Computed values

Formula & Symmetry & System & Method & Volume [Å³/atom] & observed \\
\hline
CdPb$_{4}$STe$_{4}$ & R$\bar{3}$m, no. 166 & - & mBEEF & 31.4 & - \\
C2Si3 & Cm & - & HSE06 & 11.7 & - \\
Sc3GaO & Pm-3m & - & PBEsol & 15.9 & - \\
AlYAg & P6$_{3}$/mmc, no. 194 & - & LDA & 20.2 & - \\
AlGa$_{2}$AsSb$_{2}$ & P3m1, no. 156 & - & PBEsol & 26.8 & - \\
Rb4MgP2 & R-3m & - & r2SCAN & 41.2 & - \\
AlB2-type CaSi$_{2}$ & - & - & r2SCAN & 20.3 & CaSi2 (P-3m1): volume = 22.25 Å³/atom (diffraction) \\
Pt$_{2}$Ca$_{2}$Mg & Immm, no. 71 & - & revTPSS & 21.8 & - \\
Ag & Fm$\bar{3}$m, no. 225 & -2% uniaxial strain along [110] & MEAM (force field) & 16.8 & unstrained Ag (Fm-3m): volume = 17.06 Å³/atom (diffraction) \\
Sn2AlNbO6 & Pmm2 & - & HSE06 & 12.8 & - \\
CoCd$_{4}$ & I4/m, no. 87 & - & PBEsol & 18.1 & - \\
PtCu3 & Pm-3m & - & TPSS & 12.6 & - \\
Nb$_{3}$ZrC$_{4}$ & I4/mmm, no. 139 & - & PBEsol & 11.4 & - \\
AlTa & Cmcm, no. 63 & - & MS0 & 16.4 & - \\
RhAuF$_{4}$ & Cmmm, no. 65 & - & r²SCAN+D3(BJ) & 15.2 & - \\
Cd$_{3}$MgBa$_{2}$Ge$_{4}$ & C222, no. 21 & -1% biaxial strain in the (001) plane & PET-OMAD-S (machine-learned potential) & 23.9 & - \\